At the PBEsol level, Ba2MgF6 (space group I4/mmm) (+1.5% equibiaxial strain in (001)) shows a V/N of 14.8 Å³/atom.
At the HSE06 level, Hf2Ir (space group I4/mcm) shows a V/N of 20.0 Å³/atom.
At the PBEsol level, ordered Hg0.8Zn0.2S (space group I-4m2) (+0.5% [100] uniaxial strain) shows a V/N of 24.0 Å³/atom.
According to r2SCAN, NbInO2 (space group R-3m) has a V/N of 14.4 Å³/atom.
At the PET-OMat-S+D3(BJ) (machine-learned potential) level, β-tellurium trioxide (at 8 gigapascals) shows a V/N of 11.0 Å³/atom. In experiments on TeO3 (R-3c) at ambient pressure, the volume is 11.27 Å³/atom (diffraction).
According to HSE06, Mn3Pb (space group P63/mmc) has a V/N of 19.7 Å³/atom.
According to PBEsol, SrPtAgGe2 (space group F222) has a V/N of 20.1 Å³/atom.
At the r2SCAN level, Y2ScInN4 (space group P4/mmm) (-1.5% equibiaxial strain in (001)) shows a V/N of 13.2 Å³/atom.
At the PBEsol level, La5YIn2N2 (space group I4/mmm) shows a V/N of 25.3 Å³/atom.
At the r2SCAN-L level, Zn3S2Te (space group I-4m2) (-1% uniaxial strain along [001]) shows a V/N of 22.3 Å³/atom.
According to PBEsol, YZr2N3 (space group I4/mmm) (-0.5% equibiaxial strain in (001)) has a V/N of 12.4 Å³/atom.
According to r2SCAN, Y8Si5C (space group I-4) (-1.2% biaxial strain in the (001) plane) has a V/N of 22.9 Å³/atom.
According to r2SCAN, Ag5Sn (space group P-62m) (+2% biaxial strain in the (0001) plane) has a V/N of 18.7 Å³/atom.
At the PET-OMat-S (machine-learned potential) level, stannite Cu2ZnSiTe4 (space group I-42m) shows a V/N of 27.3 Å³/atom.
At the mBEEF level, ScZrIr2 (space group Cmmm) shows a V/N of 17.0 Å³/atom.
According to PET-OMat-S (machine-learned potential), ScSbFe2O6 (space group R3) (remark: not the ground state) has a V/N of 11.7 Å³/atom.
At the HSE06 level, Sn5S2Se3 (space group Immm) shows a V/N of 26.1 Å³/atom.
At the optB86b-vdW level, InGa2AlP4 (space group P-4m2) (+0.5% equibiaxial strain in (001)) shows a V/N of 21.9 Å³/atom.
At the SevenNet-l3i5 (machine-learned potential) level, iron tetranitride (space group P-1) (remark: doubtful: it relaxed to a cell whose proportions differ from the given one's by over 8%) shows a V/N of 7.3 Å³/atom.
At the r2SCAN level, Li2ClI (space group I-42d) shows a V/N of 26.2 Å³/atom.
According to LDA, SnMo4S3Se7 (space group P3m1) has a V/N of 19.6 Å³/atom.
At the PBEsol level, KAcPH (space group P4/nmm) shows a V/N of 22.3 Å³/atom.
At the PBEsol level, ordered HgSe0.375Te0.625 (space group P3m1) shows a V/N of 32.4 Å³/atom.
According to GFN1-xTB (tight binding), Si5C3 (space group Amm2) (at 4 gigapascals) has a V/N of 12.8 Å³/atom.
According to LDA, Cs2OsZnC6N6 (space group Fm-3m) has a V/N of 17.9 Å³/atom.
At the HSE06 level, Al2AsSb (space group P-4m2) (+2.4% biaxial strain in the (001) plane) shows a V/N of 26.6 Å³/atom.
At the PBEsol level, B6P2AsSb3 (space group P3m1) shows a V/N of 14.9 Å³/atom.
According to SevenNet-0 (machine-learned potential), ordered PbGe0.25Sn0.75 (space group Cmm2) has a V/N of 38.9 Å³/atom.
At the LDA level, InAlPAs (space group Pmm2) (-2.4% equibiaxial strain in (010)) shows a V/N of 22.7 Å³/atom.
According to optPBE-vdW, Fr2K2OI2 (space group I4/mmm) has a V/N of 42.2 Å³/atom.
According to WC, BaMgZnAl (space group F-43m) (at 1.5 GPa) has a V/N of 24.2 Å³/atom.
According to r2SCAN, Sc2AuAl (space group P4/mmm) has a V/N of 19.5 Å³/atom.